First-principles data

LDA gives Na2LiSn (P63/mmc) a K_0 of 22 GPa.
PBE predicts that a sheet of CuTe2Cl has an EA of 4.27 eV.
PBEsol predicts that InAlCTe (11-20) (R3m) (d_slab = 7.7 Å) has a surface energy γ of 0.76 J m-2.
PBE+D3(BJ) predicts that the Si_Ge (q = 0) defect (site 1 of 3) in ordered Ge1.5Si1.5N4 (Pm) (28-site supercell) has a calculated largest gap near E_F of 3.775 eV and a calculated energy gap between occupied and unoccupied states of 3.775 eV.
PBEsol predicts that Ti3Ag (P63/mmc) has an a-axis lattice constant of 5.637 Å and a length of lattice vector c of 4.800 Å.
PBEsol predicts that zinc-blende indium phosphide (110) (d_slab = 12.5 Å) has an EA of 4.12 eV. As measured, it has an electron affinity of 4.4 eV ((110) face, derived from the photoelectric threshold).
PBE gives the (10-10) surface of HgTe (P3221) (17.8 Å film) an ionisation energy of 5.00 eV. When HgTe (F-43m) is measured, the ionisation energy is 5.5 eV (photoelectric threshold).
vdW-DF-cx predicts that fcc aluminum has an atomic volume of 16.4 Å³ per atom. In the lab, it shows a volume of 16.60 Å³/atom (diffraction).